crystal, symmetry, system, experimental value, theory, result
GaAuCuBO4, I-4, -, -, r2SCAN meta-GGA, mean density of states in a window of roughly ±0.2 eV centred on EF 0.604 states/eV per atom
AlGaO3, R3m, 1.5 GPa, "AlGaO3 (alloy, R-3c): band gap = 6.45 eV (film, XPS energy-loss onset)", PBEsol+D3, theoretical min. direct gap 2.458 eV
NiAl2, P-62m, -, -, HSE06 hybrid DFT, mean density of states in a window of roughly ±0.2 eV centred on EF 0.292 states/eV per atom
PtCoSi4, R-3m, -, -, MS0, volume per atom 14.1 Å3/atom